| Formula | Symmetry | System | Functional | Remark | Result | measured |
|---|---|---|---|---|---|---|
| ordered KTa$_{0.5}$Nb$_{0.5}$O$_3$ | No. 8 | - | hybrid DFT (HSE06) | - | calculated width of the largest electronic gap close to E$_F$ 3.689 eV; calculated highest occupied to lowest unoccupied eigenvalue gap 3.689 eV | KTa0.5Nb0.5O3 (alloy): band gap = 3.6 eV |
| Cs$_2$Ge$_3$Te$_5$ | No. 12 | - | hybrid DFT (HSE06) | doubtful | calculated width of the largest electronic gap close to E$_F$ 0.397 eV; calculated highest occupied to lowest unoccupied eigenvalue gap 0.397 eV | - |
| Ca$_2$Bi$_2$Se$_5$ | No. 164 | - | DFT-LDA | - | calculated width of the largest electronic gap close to E$_F$ 0.850 eV; calculated highest occupied to lowest unoccupied eigenvalue gap 0.850 eV | - |
| SrCrF$_4$ | No. 140 | O dopant on a F site, substitution level 1/16 | hybrid DFT (HSE06) | - | calculated width of the largest electronic gap close to E$_F$ 3.090 eV; calculated highest occupied to lowest unoccupied eigenvalue gap 3.090 eV; net spin magnetization integrated over the cell 15 Bohr magnetons; maximum site-projected spin moment 3.276 Bohr magnetons | - |
| K$_5$H$_4$F | No. 71 | O dopant on a F site, substitution level 1/5 | DFT (r2SCAN) | - | calculated width of the largest electronic gap close to E$_F$ 3.318 eV; calculated highest occupied to lowest unoccupied eigenvalue gap 0.736 eV | - |
| geikielite (MgTiO$_3$) | - | Pd dopant on a Mg site, substitution level 1/8 | HISS | - | calculated width of the largest electronic gap close to E$_F$ 3.997 eV; calculated highest occupied to lowest unoccupied eigenvalue gap 3.997 eV; net spin magnetization integrated over the cell 2 Bohr magnetons; maximum site-projected spin moment 1.461 Bohr magnetons | undoped MgTiO3 (R-3): band gap = 3.7 eV (298 K) |
| InGaZnO4 | R3m | - | RS-DDH | - | calculated width of the largest electronic gap close to E$_F$ 3.672 eV; calculated highest occupied to lowest unoccupied eigenvalue gap 3.672 eV | InGaZnO4 (R-3m): band gap = 3.5 eV (single crystal) |
| Ga2AlPAs2 | C2 | - | DD-r2SCANH | - | calculated width of the largest electronic gap close to E$_F$ 2.241 eV; calculated highest occupied to lowest unoccupied eigenvalue gap 2.241 eV | - |
| cubic perovskite TlMnCl$_3$ | - | - | DD-PBE0 | - | calculated width of the largest electronic gap close to E$_F$ 5.409 eV; calculated highest occupied to lowest unoccupied eigenvalue gap 5.409 eV; maximum site-projected spin moment 4.566 Bohr magnetons | TlMnCl3 (phase not stated): ordered moment = 4.7 μB (for Mn, 77 K) |
| rhombohedral BaTiO$_3$ | - | Cr dopant on a Ti site, 25% Cr doping | LC-ωPBE | doubtful | calculated width of the largest electronic gap close to E$_F$ 8.232 eV | BaTiO3 (P4mm): band gap = 3.3 eV (n-type) |
| ordered Ga$_{0.2}$Al$_{0.8}$P$_{0.4}$As$_{0.6}$ | No. 119 | neutral As vacancy defect (site 2 of 2), 50 atoms/cell | r2SCAN+D3(BJ) | - | calculated width of the largest electronic gap close to E$_F$ 0.548 eV; calculated highest occupied to lowest unoccupied eigenvalue gap 0.527 eV | - |
| La2Te3MoO12 | Pnma | - | hybrid DFT (HSE06) | - | calculated width of the largest electronic gap close to E$_F$ 4.920 eV; calculated highest occupied to lowest unoccupied eigenvalue gap 4.920 eV | - |
| TlIn$_4$I$_5$ | No. 71 | neutral In vacancy defect (site 1 of 2), 30 atoms/cell | hybrid DFT (HSE06) | - | calculated width of the largest electronic gap close to E$_F$ 1.912 eV; calculated highest occupied to lowest unoccupied eigenvalue gap 0.000 eV | - |
| CuMn$_2$InSe$_4$ | No. 121 | - | hybrid DFT (HSE06) | - | calculated width of the largest electronic gap close to E$_F$ 1.969 eV; calculated highest occupied to lowest unoccupied eigenvalue gap 1.969 eV; maximum site-projected spin moment 4.386 Bohr magnetons | - |
| Ga$_3$PAs$_2$ | No. 156 | neutral Ga vacancy defect (site 4 of 6), 36 atoms/cell | MS1 | doubtful: a missing or small moment may come from starting with too little spin, or none | calculated width of the largest electronic gap close to E$_F$ 0.700 eV; calculated highest occupied to lowest unoccupied eigenvalue gap 0.000 eV | - |
| CdIn2S2Se2 | C2 | neutral In vacancy (site 1 of 2), 35-atom cell | hybrid DFT (HSE06) | - | calculated width of the largest electronic gap close to E$_F$ 0.686 eV; calculated highest occupied to lowest unoccupied eigenvalue gap 0.041 eV; net spin magnetization integrated over the cell 1 Bohr magnetons; maximum site-projected spin moment 0.177 Bohr magnetons | undoped CdIn2S2Se2 (phase not stated): band gap = 1.95 eV (298 K) |
| Zn2Cr3GaSe8 | R-3m | neutral Ga-on-Cr antisite, 28-atom cell | DFT (r2SCAN) | not the ground state | calculated width of the largest electronic gap close to E$_F$ 0.665 eV; calculated highest occupied to lowest unoccupied eigenvalue gap 0.665 eV | - |
| Cs$_2$ZrBr$_5$I | No. 107 | K dopant on a Cs site, substitution level 1/8 | DD-RSH-CAM | - | calculated width of the largest electronic gap close to E$_F$ 4.685 eV; calculated highest occupied to lowest unoccupied eigenvalue gap 4.685 eV | - |
| HfSn$_4$S$_3$Se$_7$ | No. 156 | Bi dopant on a Sn site (site 3 of 4), substitution level 1/12 | rVV10 | - | calculated width of the largest electronic gap close to E$_F$ 0.283 eV; calculated highest occupied to lowest unoccupied eigenvalue gap 0.000 eV | - |
| BaYSe2F | P4/mmm | - | hybrid DFT (HSE06) | - | calculated width of the largest electronic gap close to E$_F$ 2.317 eV; calculated highest occupied to lowest unoccupied eigenvalue gap 2.317 eV | - |
| rhombohedral BiFeO$_3$ | - | - | hybrid DFT (HSE06) | - | calculated width of the largest electronic gap close to E$_F$ 3.505 eV; calculated highest occupied to lowest unoccupied eigenvalue gap 3.505 eV; maximum site-projected spin moment 4.065 Bohr magnetons | ordered moment = 4.11 μB (rhombohedrally distorted perovskite, single crystal, for Fe) |
| TeSO$_4$ | No. 9 | Cl dopant on an O site (site 2 of 4), substitution level 1/16 | MS0 | - | calculated width of the largest electronic gap close to E$_F$ 1.448 eV; calculated highest occupied to lowest unoccupied eigenvalue gap 1.448 eV | - |
| rock-salt CaO | Fm-3m | - | HSEsol | - | calculated width of the largest electronic gap close to E$_F$ 5.209 eV; calculated highest occupied to lowest unoccupied eigenvalue gap 5.209 eV | band gap = 7.0 eV |
| ordered Si$_{0.5}$Ge$_{0.375}$Sn$_{0.125}$ | No. 35 | - | hybrid DFT (HSE06) | - | calculated width of the largest electronic gap close to E$_F$ 0.618 eV; calculated highest occupied to lowest unoccupied eigenvalue gap 0.618 eV | - |
| CsRbAuP | No. 38 | S dopant on a P site (6-fold site), substitution level 1/8 | hybrid DFT (HSE06) | - | calculated width of the largest electronic gap close to E$_F$ 1.210 eV; calculated highest occupied to lowest unoccupied eigenvalue gap 0.000 eV | - |
| CuB2C8N8 | - | 2D sheet | DFT-LDA | doubtful | calculated width of the largest electronic gap close to E$_F$ 3.269 eV | - |
| Y$_2$CrMnO$_6$ | No. 14 | neutral Y vacancy defect, 40 atoms/cell | HSEsol | not the ground state; doubtful: the result may owe much to the strain of another method's geometry | calculated width of the largest electronic gap close to E$_F$ 0.650 eV; calculated highest occupied to lowest unoccupied eigenvalue gap 0.258 eV | - |
| Cd5Zn3S3Se5 | P3m1 | Te substituting for S (site 1 of 3), 1 in 9 | hybrid DFT (HSE06) | - | calculated width of the largest electronic gap close to E$_F$ 1.603 eV; calculated highest occupied to lowest unoccupied eigenvalue gap 1.603 eV | - |
| Sr$_2$ZnTe$_2$F$_2$ | No. 115 | O dopant on a F site (site 2 of 2), substitution level 1/8 | hybrid DFT (HSE06) | - | calculated width of the largest electronic gap close to E$_F$ 2.393 eV; calculated highest occupied to lowest unoccupied eigenvalue gap 0.000 eV; net spin magnetization integrated over the cell 1 Bohr magnetons; maximum site-projected spin moment 0.105 Bohr magnetons | - |
| BaAl$_4$S$_7$ | No. 31 | Se dopant on a S site (site 3 of 4), substitution level 1/14 | DFT-LDA | - | calculated width of the largest electronic gap close to E$_F$ 2.859 eV; calculated highest occupied to lowest unoccupied eigenvalue gap 2.859 eV | - |
| Be2CuGaTe4 | I-42m | Pd substituting for Cu, 1 in 4 | DD-r2SCANH | - | calculated width of the largest electronic gap close to E$_F$ 0.775 eV; calculated highest occupied to lowest unoccupied eigenvalue gap 0.000 eV | - |
| BaSe2O5 | C2/c | neutral O vacancy (site 1 of 3), 32-atom cell | PBE0 | - | calculated width of the largest electronic gap close to E$_F$ 3.254 eV; calculated highest occupied to lowest unoccupied eigenvalue gap 3.254 eV | - |